{"formula": "WS₂ (tungsten(IV) sulfide)", "case": "2D sheet, in-plane εxx = εyy = +2.4%", "xc": "GFN1-xTB (tight binding)", "computed direct gap Eg,dir [eV]": 1.778}
{"formula": "Mo₂SeTe₃", "sg": "P3m1", "xc": "rVV10", "computed E_gap [eV]": 0.5}
{"formula": "Si (elemental silicon)", "sg": "Cmcm", "xc": "LAK", "remark": "doubtful: the k-mesh, or the interpolation on it, may be too coarse", "mean density of states in a window of roughly ±0.4 eV centred on EF [states/eV per atom]": 0.352}
{"formula": "wurtzite zinc monoselenide", "sg": "P6₃mc", "case": "+1% (0001) biaxial strain", "xc": "PET-MAD-S 1.6 (machine-learned potential)", "minimum optical phonon frequency ω_min at the Γ point (imaginary modes negative) [1/cm]": 54.71}
{"formula": "face-centered cubic elemental potassium", "xc": "DFT-r2SCAN", "remark": "doubtful: the k-mesh, or the interpolation on it, may be too coarse", "mean density of states in a window of roughly ±0.2 eV centred on EF [states/eV per atom]": 0.709, "average band velocity magnitude at EF [10⁵ m/s]": 8.678}
{"formula": "Pb2STe", "sg": "P4/mmm", "xc": "WC", "computed E_gap [eV]": 0.0}
{"formula": "MgZn2O3", "sg": "R3", "case": "at 15 GPa", "xc": "DFT-PBE", "computed E_gap [eV]": 1.8, "experiment": "MgZn2O3 (alloy, P63mc): band gap 3.99 eV (film, optical transmission)"}
{"formula": "YGe₂SbTe₅", "sg": "P3m1", "xc": "DFT (LDA)", "computed E_gap [eV]": 0.4}
{"formula": "Fe-Co-Ni compound Fe₂Co₃Ni₃", "sg": "P4̄m2", "xc": "DFT-PBE", "V/N [Å³ per atom]": 11}
{"formula": "Ru-Rh-Al compound Ru₃RhAl₄", "sg": "Im3̄m", "xc": "MACE-MPA-0 (machine-learned potential)", "V/N [Å³ per atom]": 14}
{"formula": "tin silicide (SnSi₃)", "sg": "Fmm2", "case": "-1.5% (010) biaxial strain", "xc": "SevenNet-l3i5 (machine-learned potential)", "total energy per atom referenced to zero strain [meV atom⁻¹]": 3.981, "mean in-plane stress (negative in compression) [GPa]": -1.731}
{"formula": "tungsten molybdenum oxide (W₂MoO₉)", "sg": "Cmmm", "xc": "PET-OMat-S (machine-learned potential)", "bulk modulus B0 [GPa]": 164}